{"compound": "GaB2N2P", "space_group": "P3m1, no. 156", "method": "HSE", "computed band gap [eV]": 1.32}
{"compound": "Ba3ZnO4", "space_group": "Amm2", "method": "evGW0@r²SCAN", "computed band gap [eV]": 2.77}
{"compound": "RhPt3", "space_group": "Pm-3m", "method": "r²SCAN", "lowest q = 0 optical phonon frequency ν_opt (minus sign if imaginary) [cm^-1]": 127.8}
{"compound": "Nb3In intermetallic", "space_group": "P4/mmm, no. 123", "method": "vdW-DF2", "average volume per atom [Å^3/atom]": 20.3, "lab value": "Nb3In (Pm-3n): volume = 18.64 Å³/atom (diffraction)"}
{"compound": "ordered Sn0.5Ge0.5Se0.5Te0.5", "space_group": "Pmmm, no. 47", "method": "PET-MAD-S 1.6 (machine-learned potential)", "ΔE_f [eV per atom]": -0.15}
{"compound": "CrAu5 intermetallic", "space_group": "C2/m, no. 12", "system": "uniaxial strain ∥ [001]: +2%", "method": "GGA-PBEsol", "magnetic moment per atom [Bohr magnetons per atom]": 0.00}
{"compound": "Y3Ta2N5O2", "space_group": "I4/mmm, no. 139", "method": "GGA-PBEsol", "ΔE_f [eV per atom]": -1.92}
{"compound": "ordered PbZr0.5Hf0.5O3", "space_group": "P4mm, no. 99", "method": "MACE-MPA-0 (machine-learned potential)", "lowest q = 0 optical phonon frequency ν_opt (minus sign if imaginary) [cm^-1]": -57.20}
{"compound": "Bi2GeO5", "space_group": "Cmc2_1, no. 36", "method": "r²SCAN", "lattice parameter a [angstrom]": 15.73, "lattice parameter b [angstrom]": 5.522, "c-axis lattice parameter [angstrom]": 5.399, "calculated density [g/cm3]": 8.080, "mean nearest-neighbour distance [angstrom]": 1.962, "d_min(Ge–first shell) [angstrom]": 1.734, "lab value": "a = 15.667, b = 5.493, c = 5.376 Å (diffraction, on the paper's own axes)"}
{"compound": "ordered Hf0.2Zr0.4Ti0.4O2", "space_group": "R3m, no. 160", "system": "at 10 gigapascals", "method": "r²SCAN", "(V − V_0)/V_0 [%]": -3.473}
{"compound": "monoclinic AlNbO4", "space_group": "C2/m", "method": "GGA-PBEsol", "remark": "doubtful", "directional harmonic mean hole mass ⟨1/m_h*⟩⁻¹ [m_e]": 2.841}
{"compound": "Al6BAs7", "space_group": "R3m", "method": "TASK", "computed band gap [eV]": 0.90}